{"compound": "inverse Heusler Mn2FeAl", "space_group": "F-43m", "method": "HSE12", "remark": "doubtful", "volume [Å³ per atom]": 15.6}
{"compound": "ZrPd2Au", "space_group": "No. 139", "system": "at 5 GPa", "method": "PET-OMat-S (machine-learned potential)", "volume [Å³ per atom]": 16.6}
{"compound": "RbNaTeCl6", "space_group": "No. 149", "system": "-3.6% uniaxial strain along [1-100]", "method": "PET-OMat-S (machine-learned potential)", "volume [Å³ per atom]": 34.8}
{"compound": "TiTe2S", "space_group": "No. 11", "method": "rVV10", "volume [Å³ per atom]": 24.6}
{"compound": "lanthanum oxyselenide", "space_group": "No. 164", "system": "at 0.5 GPa", "method": "GGA-PBEsol", "volume [Å³ per atom]": 20.0, "observed": "La2O2Se (P-3m1) at ambient pressure: volume = 20.44 Å³/atom (diffraction)"}
{"compound": "Sr3Ti2ZrO9", "space_group": "P-3m1", "method": "PET-OMAD-S+D3(BJ) (machine-learned potential)", "volume [Å³ per atom]": 12.3}
{"compound": "Cu3AgBr4", "space_group": "P-43m", "method": "GFN1-xTB (tight binding)", "volume [Å³ per atom]": 26.1}
{"compound": "Na2AgAuSe2", "space_group": "No. 187", "method": "DFT-LDA", "volume [Å³ per atom]": 21.3}